Calculated properties

- Al$_2$As$_2$In$_3$Sb$_3$ (space group No. 44), $\mathrm{Sb_{In}}$ (q = 0) (site 2 of 3), 30-atom cell: HSE06 (remark: doubtful: the step to a band edge, which was taken from another method's bands, may not hold here) computed largest gap near E$_F$ 0.412 eV, computed energy of the lowest unoccupied state relative to the highest occupied state 0.412 eV
- NbP$_2$Ta (space group No. 8), $\mathrm{V_{P}}$ (q = 0) (site 2 of 6), 36-atom cell, from the pure elements: MACE-MPA-0 (machine-learned potential) energy of formation 3.26 eV
- Ir$_3$Rh (space group No. 12), (010)-oriented surface, 5.4 Å film: PBEsol γ$_{surf}$ 3.35 J/m^2
- cinnabar mercury telluride, (10$\bar{1}$0)-oriented surface, 13.7 Å film: PBE average nearest-neighbour interatomic distance 2.748 Å, separation of the film's two opposite outermost atomic planes 13.33 Å, shortest interatomic distance 2.688 Å
- AlAs$_3$In$_2$ (space group No. 119), (100)-oriented surface, 6.4 Å film: RPBE+D3 E$_{vac}$ − E$_{VBM}$ 4.95 eV
- GaInO$_3$ (space group No. 161), $\mathrm{Ge_{Ga}}$, 1 in 8: r2SCAN substitution energy 2.07 eV
- nickel monoboride (space group No. 62): PBEsol mass density 7.332 g cm⁻³, average nearest-neighbour interatomic distance 1.947 Å, cell parameter a 5.421 Å, cell length b 2.959 Å, lattice constant c 3.925 Å, mean separation ⟨d⟩ between nickel and its 7 closest neighbors 2.135 Å [observed: NiB (CrB type, Cmcm): density 7.13 g/cm³]
- NbSi$_6$Ta$_2$, thin film exposing the (001) face, about 13 Å thick ({0001} on the underlying hexagonal axes), with Hf for the outermost Ta: WC vacuum work function 3.54 eV
- BiGe$_2$SbTe$_5$ (space group No. 8), (010)-oriented surface, 12.1 Å film: PET-OMat-S (machine-learned potential) γ$_{surf}$ 0.06 J/m^2
- sodium phosphide (space group No. 71): revPBE+D3 Hill-averaged shear modulus G$_H$ 12.02 GPa, VRH-averaged elastic modulus E 30.26 GPa, Poisson's ratio (Voigt–Reuss–Hill average) 0.259, polycrystalline P-wave velocity 4.314 km/s, transverse sound velocity v$_t$ of the polycrystalline aggregate 2.461 km/s, Debye temperature Θ$_D$ from the average sound velocity 295.6 K
- rock-salt lithium chloride (space group No. 225), (110)-oriented surface, 14.3 Å film: r2SCAN computed band-gap energy 5.94 eV [observed: bulk LiCl (NaCl structure, Fm-3m): band gap 9.4 eV]
- C$_2$HfN$_3$Zr$_4$ (space group No. 8), $\mathrm{P_{C}}$ (next to 2 Hf and 4 Zr), 1 in 6: PBE electronic DOS in a window of about ±0.4 eV centered on the Fermi energy 0.268 states/eV per atom
- MgO$_4$Ti$_2$ (space group No. 141), $\mathrm{V_{Mg}}$ (q = 0), 28-atom cell, from the pure elements: PW91 (remark: doubtful: it includes the strain energy of another functional's geometry) energy of formation 1.48 eV
- PtSnTe$_4$ (space group No. 10), $\mathrm{V_{Sn}}$ (q = 0), 24-atom cell, from the pure elements: MACE-MPA-0 (machine-learned potential) (remark: doubtful: it includes the strain energy of another functional's geometry) energy of formation 0.82 eV
- Hf$_3$O$_8$Zr (space group No. 115), $\mathrm{Ta_{Hf}}$ (site 1 of 2), 16.7% Ta: LAK total spin moment m$_s$ of the cell 1 μ_B, largest single-site spin moment (m$_{max}$) 0.719 μ_B
- hexagonal La2O3 (space group P-3m1), (0001) surface, 12.1 Å film: r2SCAN computed smallest direct gap 4.529 eV [observed: La2O3 (C-form, Ia-3): optical gap 5.6 eV (film, onset of strong absorption, UV absorption edge)]
- chalcopyrite magnesium silicon phosphide: GW (G0W0@PBE) computed band-gap energy 2.01 eV [observed: band gap 2.34 eV (chalcopyrite, UV-vis-NIR transmittance)]
- CN$_2$Ta$_3$ (space group No. 38), (010)-oriented surface, 18.5 Å film: PBE γ$_{surf}$ 3.03 J/m^2
- Na2TeO3 (space group P-3): MACE-MPA-0 (machine-learned potential) bulk modulus B$_0$ 31 GPa
- AlGa$_2$NP$_2$, thin film exposing the (010) face, about 7 Å thick (on the ordered crystal's own axes), with Sb for the outermost P: SCAN E$_{vac}$ − E$_{VBM}$ 5.31 eV
- dimanganese antimonide (space group No. 129), (100)-oriented surface, 9.7 Å film: PET-OMat-S (machine-learned potential) (remark: not the ground state) γ$_{surf}$ 1.07 J/m^2
- Li2AgCd (space group F-43m): SevenNet-0 (machine-learned potential) bulk modulus B$_0$ 38 GPa
- Bi$_4$CaCdO$_{12}$ (space group No. 6), $\mathrm{V_{Bi}}$ (q = 0) (site 1 of 2), 36-atom cell: r2SCAN total spin moment m$_s$ of the cell 5 μ_B, largest single-site spin moment (m$_{max}$) 0.724 μ_B
- α-copper indium diselenide: PET-OMAD-S (machine-learned potential) heat of formation -0.40 eV/atom [observed: formation enthalpy -200 kJ/mol]
- NaLiSi4N6 (space group Cm): PBEsol conduction-band effective mass 0.47 mₑ
- AuBi$_2$ (space group No. 225), (111)-oriented surface, 4.1 Å film: PBE average nearest-neighbour interatomic distance 3.006 Å, separation of the film's two opposite outermost atomic planes 1.649 Å, shortest interatomic distance 3.006 Å
- indium monotelluride (space group No. 225), (001)-oriented surface, 15.4 Å film: PBEsol vacuum work function 4.40 eV
- AsGa$_2$In$_2$P$_3$ (space group No. 25), $\mathrm{V_{In}}$ (q = 0) (next to 2 As and 2 P), 32-atom cell: LDA (remark: doubtful) total spin moment m$_s$ of the cell 0.060 μ_B, largest single-site spin moment (m$_{max}$) 0.008 μ_B
- TaWMo2S8 (space group Pmm2), I substituting for S (next to 1 Mo and 2 W), 1 in 16: LDA electronic DOS in a window of about ±0.4 eV centered on the Fermi energy 0.258 states/eV per atom
- CsNiCl3-type cesium cadmium bromide: PBE (remark: doubtful: it includes the strain energy of another functional's geometry) heat of formation -1.37 eV/atom [observed: formation enthalpy -743 kJ/mol (powder, 298.1 K, solution calorimetry)]
- cubic sodium tungstate: r2SCAN+rVV10 V/N 13.2 A^3/atom [observed: volume 13.59 Å³/atom (298 K, diffraction)]
- rhombohedral antimony, (11$\bar{2}$0)-oriented surface, 8.8 Å film: PET-OMAD-S (machine-learned potential) γ$_{surf}$ 0.38 J/m^2